Computed values

TiMnO$_3$-I by PBE (remark: without LO-TO splitting) → top zone-centre optical mode 625 cm^-1 [experimental value: highest zone-centre phonon 684 cm⁻¹ (ilmenite, ceramic, 300 K, Raman spectroscopy)]
YbVO4 (space group I41/amd) by PBE+D3 (remark: without LO-TO splitting) → top zone-centre optical mode 883 cm^-1 [experimental value: highest zone-centre phonon 898 cm⁻¹ (Raman)]